Compound, Space group, System, lab value, Theory, Remark, Result
STeW, -, 2D form, -, revPBE, doubtful, electron affinity (EA) 2.96 eV
Ni8GeSi3, Imm2, at 4 GPa, -, SevenNet-l3i5 (machine-learned potential), -, mean atomic volume 11.0 Å³ per atom
Th2CeO6, Immm, +1.6% uniaxial strain along [001], -, r²SCAN, -, mean atomic volume 14.3 Å³ per atom
ordered Hf0.25Zr0.75O2, "C2/c, No. 15", -, -, SevenNet-0+D3(BJ) (machine-learned potential), -, polycrystalline shear wave velocity 2.795 km/s; θD from elastic constants 416.1 K
GaInMgO4, "R3m, No. 160", "+3% biaxial strain in the (0001) plane, other dimensions held", -, PBEsol, -, "lowest Γ-point phonon frequency excluding acoustic modes (imaginary reported as negative) 98.81 cm^-1; relative permittivity εr (electronic contribution, averaged over directions) 4.208; direction-averaged n(0) 2.051"
Co, "Fm-3m, No. 225", -, "Young's modulus = 199.7 GPa (β (fcc), 298 K), C11 = 225 GPa (298 K); Co (P63/mmc): shear modulus = 76.532 GPa", PBEsol, -, DOS near EF (about ±0.2 eV) 1.138 states/eV per atom; mean magnitude of the group velocity on the Fermi surface 3.768 10⁵ m/s; spin polarisation near the Fermi level -74.09 %; Hill shear modulus 114.6 GPa; Young's modulus (Voigt–Reuss–Hill average) 296.8 GPa; C11 331.4 GPa
NbNi, "P-6m2, No. 187", -, -, PBEsol, -, crystallographic density Dx 8.936 g cm⁻³; ⟨dNN⟩ 2.662 Å; cell parameter a 2.763 Å; lattice constant c 4.261 Å; mean distance d_avg of the 12 nearest atoms from the Ni site 2.712 Å
ordered Mg0.5Zn0.5O, "Cm, No. 8", -, -, PBE, -, E_f -2.06 eV per atom
NiRu2, "P4/nmm, No. 129", +1% biaxial strain in the (100) plane, -, vdW-DF, -, DOS near EF (about ±0.2 eV) 1.315 states/eV per atom
rhombohedral BaO3Ti, -, -1% uniaxial strain along [0001], "unstrained BaO3Ti (P4mm): band gap = 3.05 eV (ceramic, 298 K)", vdW-DF-cx, -, calculated band-gap energy 2.17 eV
SiO2, P6222, -, volume = 13.23 Å³/atom (diffraction), PBE, -, mean atomic volume 14.0 Å³ per atom
ordered In0.5Ga0.5Te, "I222, No. 23", -, -, HSEsol, "doubtful: the k-points may have missed a band edge, or a crossing of bands", calculated band-gap energy 0.48 eV